First-principles data

According to PBEsol, the band of the antisymmetric Si-H stretch of SiH2 bonded to Ge and Si (one mode per cell) at the reacting site before the step SiH2* → SiH* + H* (bridging neighbouring atoms of two dimers in one row (Si and Ge)) on otherwise clean Si(001)-2×1 (2.4 nm² cell) has a mean length of the stretching bonds of 1.506 Å.

At the HSE06 on r2SCAN geometries level, an O atom (bonded to 3 In and 1 Ga at 1.87 to 2.28 Å) in a-In–Ga–Zn–O with cation ratio In:Ga:Zn = 4:1:1 (no defects, quench #2) (remark: such values missed their lab check; a learned potential made the glass) shows a quadrupole coupling C_Q of ¹⁷O of 3.65 MHz.

At the r2SCAN level, tellurium at the Σ9 (221)[1-10] symmetric tilt grain boundary in fcc silver (on an Ag site at a distance of 2.5 Å from the grain boundary plane, 1 solute atom per 0.76 nm² of boundary) (remark: this method missed its lab check) shows a segregation energy from a substitutional site in bulk Ag (negative if bound) of -0.24 eV.

According to DD-PBE0 on HSE06 geometries, the complex formed by H at an interstitial site and an O monovacancy in monoclinic HfO2 (space group P21/c) (charge -2, spin 1/2, on the O site with 4 Hf at a mean 2.20 Å, about C1 symmetry, nucleus: Hf with 1 H at 2.05 Å and 6 O at 2.06 to 2.28 Å, 3.22 Å from the atom with the most spin) (remark: hardly checked against measurements for such a metal; the orbital term is left out, and may be large; the isotropic part lacks core polarization) has an isotropic ¹⁷⁷Hf hyperfine coupling a of 17.1 MHz and an axial ¹⁷⁷Hf hyperfine coupling b (A∥ = a + 2b) of 3.74 MHz.

According to ωB97X-D3(BJ), an intermediate of the gas-phase ligand exchange TiBr4 + Al(C2H5)3 → Ti(C2H5)Br3 + Al(C2H5)2Br (singlet, with both the old and the new bonds) has a Ti-Br distance (bond that the reaction breaks) of 2.71 Å, a Ti-Br Mayer bond order (bond that the reaction breaks) of 0.55, a Al-C distance (bond that the reaction breaks) of 2.03 Å, a Al-C Mayer bond order (bond that the reaction breaks) of 0.65, a Ti-C distance (bond that the reaction forms) of 2.44 Å and a Ti-C Mayer bond order (bond that the reaction forms) of 0.51.

According to ωB97X-D3(BJ), the transition state for gas-phase ligand exchange between PtCl2(CO)2 and SiH2Cl2 to give PtHCl(CO)2 and SiHCl3 (singlet PES) has a magnitude of the imaginary frequency of 146 cm-1, a Pt-Si distance (additional bond between the two reactants) of 2.87 Å, a Pt-Si Mayer bond order (additional bond between the two reactants) of 0.14 and a total Hirshfeld charge on the first reactant's atoms of 0.14 e.

At the r2SCAN + spin-orbit coupling level, B2 PdAl (remark: not checked against measurements) shows a ballistic conductance per area (across the (001) plane) of 0.899 ×10¹⁵ S/m², a ballistic conductance per area (across the (110) plane) of 0.917 ×10¹⁵ S/m², a ballistic conductance per area (across the (111) plane) of 0.953 ×10¹⁵ S/m² and a ballistic conductance per area (mean over all planes) of 0.920 ×10¹⁵ S/m².

According to r2SCAN, hexagonal ScAuGe (space group P63mc) has a lattice constant a of 4.324 Å and a lattice constant c of 6.913 Å. When ScAuGe (P63mc) is measured, a = 4.308 Å (Guinier powder X-ray diffraction).